Fe₄CoMgO₈ [#216]
functional: r2SCAN+U
average volume per atom: 11 A^3/atom

RhLaSi [#198]
functional: PBE
average volume per atom: 22 A^3/atom

PbI₂O₆ [#41]
functional: PBE
average volume per atom: 17 A^3/atom

Be3P2 [Ia-3]
functional: r2SCAN+rVV10
average volume per atom: 13 A^3/atom

Mo₂Ti₂C₃P [#194]
functional: r²SCAN
average volume per atom: 11 A^3/atom

GeCl₂F₂ [#14]
functional: r2SCAN+D4
average volume per atom: 24 A^3/atom

Au₃K₂CsS₃ [#63]
functional: r2SCAN+rVV10
average volume per atom: 29 A^3/atom

Co₂YSi₂ [#139], no spin
functional: r²SCAN
average volume per atom: 14 A^3/atom

Fe₂Ni₃ZnO₈ [#166]
functional: r²SCAN
average volume per atom: 10 A^3/atom

MgDyLaBaS₅ [#36]
functional: PBE
average volume per atom: 25 A^3/atom

RbSb₂F₇ [#12]
functional: r²SCAN
average volume per atom: 18 A^3/atom
experimental value: RbSb2F7 (P21/c): volume 18.00 Å³/atom (diffraction)

ordered Sr₁.₅Ca₁.₅Cd [#123]
functional: r²SCAN
average volume per atom: 40 A^3/atom